DFT results

crystal, space group, case, method, remark, atomic volume [Å3/atom], measured
CsCaP, No. 129, (001) plane strained biaxially by -0.5%, r²SCAN+D4, -, 34.4, -
IrIn6, No. 123, -, HISS, -, 23.7, -
ordered HfTe0.75Se0.25, No. 5, -, DFT-PBEsol, -, 21.8, -
ordered BaGa0.5Al0.5, No. 160, (0001) plane strained biaxially by +4.5%, DFT-HSE06, -, 44.2, -
Mg2Mn3O8, No. 186, -, DFT-r2SCAN, "doubtful: the cells may differ in a second way, such as a distortion that only some of them made, so their differences needn't come from the stated change", 10.1, -
SrSnS2, No. 8, -, DFT-HSE06, -, 26.8, -
Co2HfGa, No. 123, (001) plane strained biaxially by +1.5%, DFT-PBEsol, -, 13.3, -
LiVOsPb, No. 216, -, DFT-PBEsol, -, 15.3, -
Nb4Ru, No. 166, -, DFT (LDA), -, 16.1, -
W3Ga, No. 223, -, DFT-PBEsol, -, 15.2, -
SiGe, Fmmm, -1.5% biaxial strain in the (001) plane, DFT-PBEsol, -, 22.1, -
NiTi, No. 11, -, AM05, -, 13.3, volume = 13.73 Å³/atom (diffraction)
Ta2WO8, No. 8, -, SevenNet-0 (machine-learned potential), doubtful, 14.3, -
Ni2AgCuIn2, P3m1, -, SevenNet-l3i5 (machine-learned potential), -, 15.6, -
PdAg2Sn4, No. 166, -, DFT-PBEsol, -, 22.6, -
WTi2C2Si, No. 194, -, DFT-HSE06, -, 11.8, -